tin monoxide [Pmn21, No. 31] by r²SCAN+rVV10 → lowest q = 0 optical phonon frequency ν_opt (minus sign if imaginary) 102.2 cm-1, orientation-averaged phonon thermal conductivity at 300 K 12.56 W m⁻¹ K⁻¹, lattice thermal conductivity (κxx + κyy + κzz)/3 at 300 K with one isotope per element 12.89 W m⁻¹ K⁻¹
KGeSb [P3m1, No. 156] by MACE-MPA-0 (machine-learned potential) → mean atomic volume 32 Å^3/atom
BeMgGe2As4 [I-42m, No. 121] by r²SCAN+SOC → formation energy from the elements -0.3 eV per atom
γ-indium monoselenide by r²SCAN+D3(BJ) → lowest q = 0 optical phonon frequency ν_opt (minus sign if imaginary) 40.46 cm-1, orientation-averaged phonon thermal conductivity at 300 K 8.724 W m⁻¹ K⁻¹, 300 K lattice thermal conductivity (LTC) transverse to the c axis 12.30 W m⁻¹ K⁻¹, c-axis component of the lattice thermal conductivity tensor at 300 K 1.579 W m⁻¹ K⁻¹, lattice thermal conductivity (κxx + κyy + κzz)/3 at 300 K with one isotope per element 8.911 W m⁻¹ K⁻¹; vs experimental value: thermal conductivity = 0.76 W/(m K) (γ, along c), thermal conductivity = 8.5 W/(m K) (in the basal plane, 295 K, beam-offset time-domain thermoreflectance), thermal conductivity = 1.74 W/(m K) (γ, along c)
Cs2GeF2Cl4 [I4/mmm], +3% biaxial strain in the (001) plane by SevenNet-l3i5 (machine-learned potential) → mean atomic volume 31 Å^3/atom
WPt5 [P4/mmm, No. 123] by HSE06 → computed bandgap energy 0.0 eV
Ni2Ag3 [R-3m, No. 166] by PET-OMat-S (machine-learned potential) (remark: without LO-TO splitting) → highest optical phonon frequency at Γ 228 cm-1
Ag2ZnGeSeS3 [Cm, No. 8] by HSE06 → computed bandgap energy 1.4 eV
ZrVAs2 [P63mc, No. 186], at the lattice parameters of ZrTiAs2 by r2SCAN → magnetic moment 0.5 μB/atom
W2NiAl3 [R-3m, No. 166], uniaxially strained by -4.5% along [0001] by HSE06 → computed bandgap energy 0.0 eV
Ti2NiAg [P4/mmm, No. 123], at the lattice parameters of Sc2NiAg by AM05 → computed bandgap energy 0.0 eV
Lu6P3TeSe2 [C2/m, No. 12] by r2SCAN → formation energy from the elements -1.8 eV per atom